Computed values

Within optPBE-vdW, K₂CaZrSe₄ in P2/m is found to have a cell volume per atom of 28 Å^3/atom. Mn6Fe3Co2Ni in Cm was studied in PBEsol, where its cell volume per atom equals 10 Å^3/atom. Within MACE-MPA-0 (machine-learned potential), Hf2V3Mo2 in R-3m is found to have a cell volume per atom of 16 Å^3/atom. Within r2SCAN+D3(BJ), C9H9NO2 in P-1 is found to have a cell volume per atom of 9 Å^3/atom. When C9H9NO2 (P-1) is measured, the volume is 9.22 Å³/atom (150 K, diffraction). NiTe₂ in Cmcm was studied in rVV10, where its cell volume per atom equals 24 Å^3/atom. When NiTe2 (P-3m1) is measured, the volume is 22.94 Å³/atom (diffraction). Within r²SCAN, Au2Ag6Bi in Immm (at 6 GPa) is found to have a cell volume per atom of 18 Å^3/atom. SrNiBr₆ in R3̄ was studied in MS0, where its cell volume per atom equals 30 Å^3/atom. MoCoGe in Pnma (under 4 GPa pressure) was studied in PBEsol, where its cell volume per atom equals 13 Å^3/atom.